Computed values

At the LDA level, As3Se2 (R-3m) shows an electronic density of states near the Fermi level (within about 0.4 eV) of 0.421 states/eV per atom.
According to HSE, Mg3S5SeZn3(010) surface (Cm) (slab thickness = 17.7 Å) has a calculated E_gap of 3.68 eV.
According to HSE, a neutral rhodium vacancy (V_Rh) in NbPtRhRu (Pmmm) (vs. pure elements, 32 atoms/cell) (remark: doubtful: it includes the strain energy of another functional's geometry) has a defect formation energy of 3.40 eV.
At the r²SCAN level, a sheet of Fe2Ga2S5 (P-3m1) (2 layers) (remark: not the ground state) shows an electron affinity χ of 3.93 eV.
At the rev-vdW-DF2 level, AlCaMgPt2(100) surface (I-4m2) (slab thickness = 8.2 Å) (remark: doubtful: it includes the strain energy of another functional's geometry) shows an E_surf of 1.22 J/m2.
At the PET-OMAD-S (machine-learned potential) level, ZrIrGa2 (Cmcm) shows a ΔH_f of -0.71 eV per atom.
According to HSE12s, a slab cut parallel to the (10-10) plane of CrIr5 (~12 Å thick ({11-20} of the parent hexagonal lattice)) has a work function φ of 4.77 eV.
According to HSE, GaRhTiV(110) surface (F-43m) (slab thickness = 8.6 Å) has a calculated E_gap of 0.00 eV.
At the LDA level, AgLaPb(11-20) surface (P63mc) (slab thickness = 4.9 Å) (remark: doubtful: the gap is so narrow that the bands may be crossed or inverted) shows a calculated E_gap of 0.07 eV.
According to r²SCAN, copper indium sulfide (CuInS2) (Pnma) has an average volume per atom of 19.5 Å^3/atom. Experiment gives CuInS2 (I-42d) a volume of 21.20 Å³/atom (diffraction).
According to r²SCAN, CuY3Zn2(101) surface (P4/mmm) (slab thickness = 13.2 Å) has an E_surf of 1.39 J/m2.
At the r²SCAN level, Cd4HgSTe4 (R3m) shows a ΔH_f of -0.51 eV per atom.
According to r2SCAN+D3(BJ), H3NaO2 (Pbca) has a calculated maximum bandgap in the neighbourhood of the Fermi energy of 5.093 eV and a calculated ε(lowest unoccupied) − ε(highest occupied) of 5.093 eV.
At the r²SCAN level, iron replacing cadmium (Fe_Cd) in chalcopyrite cadmium germanium arsenide (I-42d) (1 out of 8) (remark: doubtful) shows a substitutional energy of 0.92 eV.
At the rVV10 level, Ga3In3S2Te4 (Cm) shows an electron effective mass of 0.25 m₀.
At the WC level, Ag2Au3Sn (C2) shows an electronic density of states near the Fermi level (within about 0.4 eV) of 0.296 states/eV per atom.
According to r2SCAN+D3(BJ)-ATM, a neutral carbon vacancy (V_C) (site 5 of 7) in C7Hf3Ta4 (P1) (vs. pure elements, 42 atoms/cell) has a defect formation energy of 1.59 eV.
According to PBEsol+D3(BJ), zinc-blende aluminum phosphide has an incompressibility of 91 GPa. Experimentally, it has a bulk modulus of 95 GPa.
According to HSE, the (100) surface of NbRh (Pmma) (20.4 Å film) has an electronic density of states near the Fermi level (within about 0.2 eV) of 0.607 states/eV per atom.
According to PET-OMat-S (machine-learned potential), Cu4Ge2S2SeTe3 (P1) has a polycrystalline transverse sound velocity of 1.997 km/s and a Θ_D (elastic) of 232.6 K.
According to r2SCAN+SOC, Au2Nb (P6/mmm) has an electronic density of states near the Fermi level (within about 0.4 eV) of 0.331 states/eV per atom.
According to vdW-DF2, neutral interstitial strontium (Sr_i) in Mg2O7SrTi2 (Imm2) (supercell of 24 atoms) has a calculated ε(lowest unoccupied) − ε(highest occupied) of 0.000 eV.
At the PET-OMat-S (machine-learned potential) level, In3Sc3Se8Ti (R-3m) shows an incompressibility of 35 GPa.
According to GGA-PBEsol, the (11-20) surface of SrTiF6 (R-3m) (7.2 Å film) has an electron affinity χ of 4.63 eV.
According to r²SCAN, Ba2CuP2Pd(11-20) surface (P-6m2) (slab thickness = 4.2 Å) has a work function φ of 2.67 eV.
At the PET-OMat-S (machine-learned potential) level, Mg5SSe4(010) surface (Immm) (slab thickness = 10.8 Å) shows an E_surf of 0.30 J/m2.
According to HISS, the (100) surface of bismuth manganite (BiMnO3) (Pnma) (slab thickness = 11.2 Å) has a max. atomic spin moment m_s of 3.542 μB.
According to HSE, a slab cut parallel to the (11-20) plane of AuNiSbSn (≈10-Å-thick layer with the outermost Sn substituted by Ge, indices in the ordered crystal's lattice basis) has a calculated E_gap of 0.00 eV.
At the PET-OMAD-S (machine-learned potential) level, BeCu2SiTe4 (I-42m) shows an elastic stiffness coefficient c44 of 40.88 GPa and a Poisson's ratio ν_H in the Hill approximation of 0.289.
At the r2SCAN+SOC level, CuHfPd2(100) surface (I4/mmm) (slab thickness = 7.9 Å) shows a work function φ of 4.29 eV.
According to r²SCAN, indium replacing germanium (In_Ge) in CuGeZr (I4/mmm) (1 out of 10) has a unit-cell parameter a of 3.828 Å, a lattice parameter c of 13.61 Å, an average distance from the impurity site to the 9 nearest atoms of 2.764 Å and a volume change per atom of 1.734 %.
At the HSE06+D3(BJ) level, Cu2Te3Ti (P21/m) (remark: doubtful) shows a calculated E_gap of 0.36 eV.